Simulation summary

## rock-salt lead telluride(001) surface (Fm-3m), film 9.7 angstroms in thickness
rev-vdW-DF2 results
remark: doubtful: it includes the strain energy of another functional's geometry
surface energy: 0.36 J/m2

## TiGe2O6 (C2/c)
PBEsol results
volume: 13.0 Å³/atom

## CsRbCd2Br6 (Fm-3m)
MACE-MPA-0 (machine-learned potential) results
elastic Debye temperature: 165.1 K

## ordered In0.2Ga0.8N (R3m), Si_Ga (site 2 of 4), site fraction 1/12
SCAN results
calculated widest gap near the Fermi level: 0.337 eV
calculated gap between filled and empty levels: 0.000 eV
measured: In0.2Ga0.8N (alloy, P63mc): band gap 2.58 eV (film, 51 nm, band-edge photoluminescence peak)

## Ag3Li3Ga2 (P-6m2), neutral Vac_Ga (site 2 of 2), supercell of 24 atoms
optB86b-vdW results
density of states within about 0.4 eV of the Fermi level: 0.336 states/eV per atom

## ordered Ge1.5Si1.5N4 (R3), C_N (next to 3 Ge), site fraction 1/16
PBEsol results
calculated widest gap near the Fermi level: 1.880 eV
calculated gap between filled and empty levels: 0.820 eV

## WMoS4 (C2/m)
PBE+D3(BJ) results
volume: 17.3 Å³/atom

## ZrSnS4 (P2/m), two-dimensional structure, N = 2 layers
HSE03 results
calculated smallest direct gap: 1.581 eV